Al2O3 [Cm] | r²SCAN | high-frequency relative permittivity 2.84 | lowest Γ-point optical vibrational wavenumber 25 cm^-1 | highest zone-centre vibrational frequency including the LO shift 994 cm^-1 [experimental value: Al2O3 (amorphous): electronic permittivity 3.2]
Cd3Ga2Ti3O12 [P1] | r2SCANh | high-frequency relative permittivity 5.13 | lowest Γ-point optical vibrational wavenumber 79 cm^-1 | highest zone-centre vibrational frequency including the LO shift 814 cm^-1
Mg2Ga2(CN2)5 [P-1] | r2SCANh | high-frequency relative permittivity 3.63 | lowest Γ-point optical vibrational wavenumber 119 cm^-1 | highest zone-centre vibrational frequency including the LO shift 2316 cm^-1
TeO2 [Ima2] | HSE | high-frequency relative permittivity 4.08 | lowest Γ-point optical vibrational wavenumber 44 cm^-1 | highest zone-centre vibrational frequency including the LO shift 844 cm^-1 [experimental value: TeO2 (alpha, tetragonal paratellurite, P41212): electronic permittivity 5.38 (single crystal, along c, 300 K, FT-IR reflectance)]